Simulation summary

When hexagonal YRh3B2 (P6/mmm) is calculated with r2SCAN, the volume per atom is 13.1 Å^3/atom. We ran r2SCAN on HfNb5C6 (C2/m) and found that its volume per atom is 11.4 Å^3/atom. When β-Mg3As2 is calculated with r2SCAN, the volume per atom is 21.1 Å^3/atom. Experimentally, Mg3As2 (Pn-3m) has a volume of 22.70 Å³/atom (diffraction). We ran r2SCAN on InSiS3 (P-31m) and found that its volume per atom is 22.9 Å^3/atom. When Lu7Pd2Te2 (Imm2) is calculated with r2SCAN+rVV10, the volume per atom is 25.0 Å^3/atom. In experiments on Lu7Pd2Te2 (Imm2), the volume is 25.34 Å³/atom (diffraction). We ran r2SCAN0 on tetragonal LiMgGaF6 (P42nm) and found that its volume per atom is 10.3 Å^3/atom. When DyVO3 (Pnma) is calculated with r2SCAN+U, the volume per atom is 11.2 Å^3/atom. We ran r2SCAN on monoclinic ScIrO4 (P21/c) and found that its volume per atom is 11.2 Å^3/atom. When monoclinic Sc5Ni2 (C2/c) is calculated with r2SCAN, the volume per atom is 20.1 Å^3/atom. When orthorhombic BaAu2GeS4 (I222) is calculated with r2SCAN+rVV10, the volume per atom is 24.6 Å^3/atom. When monoclinic Pb2ScSbO6 (C2/c) is calculated with r2SCAN, the volume per atom is 13.4 Å^3/atom. We ran r2SCAN+rVV10 on trigonal FeAl2Se4 (P-3m1) and found that its volume per atom is 23.2 Å^3/atom. We ran PBEsol on trigonal Sc3PtCu2 (P-3m1) and found that its volume per atom is 16.8 Å^3/atom. We ran HSE06+D3 on tetragonal ordered ZnSe0.2S0.8 (I-4m2) and found that its volume per atom is 19.8 Å^3/atom. When tetragonal Rh3CuZn4 (I4/mmm) is calculated with r2SCAN, the volume per atom is 13.1 Å^3/atom. We ran r2SCAN on hexagonal CaSc4Ge3O13 (P63) and found that its volume per atom is 12.0 Å^3/atom. When rhombohedral Sr8Bi10O27 (R-3) is calculated with r2SCAN, the volume per atom is 15.9 Å^3/atom. We ran r2SCAN on tetragonal Hf4TaC4 (I4/m) and found that its volume per atom is 13.5 Å^3/atom. We ran r2SCAN on hexagonal VPtAl (P63/mmc) and found that its volume per atom is 14.7 Å^3/atom. When rhombohedral CuGeAsS (R3m) is calculated with r2SCAN+rVV10, the volume per atom is 19.8 Å^3/atom. We ran r2SCAN+rVV10 on Cu2GeTe2S (Imm2) and found that its volume per atom is 23.4 Å^3/atom. When RuVO4 (Cmmm) is calculated with r2SCAN, the volume per atom is 10.1 Å^3/atom. We ran r2SCAN on orthorhombic NaAgAs (Imm2) and found that its volume per atom is 20.3 Å^3/atom. When orthorhombic PrPS (Pnma) is calculated with r2SCAN+rVV10, the volume per atom is 22.3 Å^3/atom.